{"compound": "TiTaCu6", "space_group": "Pmm2", "method": "DFT-PBEsol", "density of states within about 0.2 eV of the Fermi level [states/eV per atom]": 0.478}
{"compound": "ordered Mg0.5Zn0.5O", "space_group": "Pc", "method": "DFT-PBEsol", "lowest optical phonon at the zone centre (negative if imaginary) [cm⁻¹]": 100.8, "mean electronic relative permittivity": 3.726, "long-wavelength refractive index (mean over directions)": 1.930}
{"compound": "ZrMoN2", "space_group": "R-3m", "system": "(0001) in-plane biaxial strain of +1.5%", "method": "DFT-PBEsol", "lattice constant a [Å]": 3.212, "lattice constant c [Å]": 14.66, "density [g/cm³]": 8.184, "mean distance to the nearest neighbour [Å]": 2.215, "shortest distance from Mo to its first shell of neighbours [Å]": 2.210, "longest distance from Mo to its first shell of neighbours [Å]": 2.210}
{"compound": "ThTc2Si2", "space_group": "I4/mmm", "system": "(001) in-plane biaxial strain of +1.6%", "method": "DFT (r2SCAN)", "lowest optical phonon at the zone centre (negative if imaginary) [cm⁻¹]": 74.76}
{"compound": "AuInAs2", "space_group": "P4/mmm", "method": "DFT-PBEsol", "remark": "without LO-TO splitting", "top optical phonon [cm-1]": 176}
{"compound": "dicalcium germanide (Ca2Ge)", "space_group": "P63/mmc", "method": "DFT-PBE", "remark": "doubtful: it includes the strain energy of another functional's geometry", "energy of formation [eV/atom]": -0.56}
{"compound": "Ba2SrO3", "space_group": "P-3m1", "system": "under an applied pressure of 3 GPa", "method": "DFT-PBE", "calculated band gap [eV]": 2.34}
{"compound": "ordered SnS0.6Se1.4", "space_group": "P3m1", "system": "(0001) in-plane biaxial strain of +1.5%", "method": "r2SCAN+D3(BJ)", "lattice constant a [Å]": 3.833, "lattice constant c [Å]": 30.28, "density [g/cm³]": 5.356, "mean distance to the nearest neighbour [Å]": 2.677, "shortest distance from S to its first shell of neighbours [Å]": 2.623, "longest distance from S to its first shell of neighbours [Å]": 2.625}
{"compound": "ordered In0.75Al0.25N", "space_group": "Pm", "method": "PBE+D3", "calculated smallest direct gap [eV]": 0.293}
{"compound": "CaMgPt6O8", "space_group": "Pm-3", "system": "ε_biax = +3% in the (110) plane, all other strains zero", "method": "MACE-MPA-0 (machine-learned potential)", "energy relative to the unstrained cell [meV/atom]": 25.78, "mean in-plane stress, positive in tension [GPa]": 10.73}
{"compound": "potassium fluoride (KF)", "space_group": "Fm-3m", "method": "SCAN", "volume [Å³/atom]": 18.6, "experiment": "volume 19.11 Å³/atom (diffraction)"}
{"compound": "HgZn2Sn", "space_group": "F-43m", "method": "r2SCAN+D3(BJ)", "mean Fermi velocity [10⁵ m/s]": 11.86}
{"compound": "RuTl3", "space_group": "P42/mnm", "method": "revPBE", "calculated band gap [eV]": 0.19}
{"compound": "ordered Ta0.5Nb0.5S2", "space_group": "P-6m2", "system": "(0001) in-plane biaxial strain of +0.8%", "method": "rVV10", "lowest optical phonon at the zone centre (negative if imaginary) [cm⁻¹]": 29.01}
{"compound": "SrNbO3", "space_group": "Imma", "method": "AM05", "density of states at the Fermi level [states/eV per atom]": 0.265}
{"compound": "PbCdS2", "space_group": "I4/mcm", "system": "using the PbHgS2 cell parameters", "method": "DFT-PBE", "mean electron mass [m_e]": 0.27}